Calculated properties

compound; space group; system; theory; remark; result; lab value
skippenite (Bi2Se2Te); R-3m; Br substituting for Te, 1 in 7; HSE06+D3(BJ); doubtful: the k-mesh, or the interpolation on it, may be too coarse; calculated largest eigenvalue gap in the neighborhood of the Fermi level 0.916 eV; undoped Bi2Se2Te (alloy, R-3m): band gap 0.25 eV (ARPES at 10-80 K)
NiAl3; Pmmm; Co substituting for Ni, 1 in 8; r²SCAN; -; density of states within about 0.4 eV of the Fermi energy 0.406 states/eV per atom; -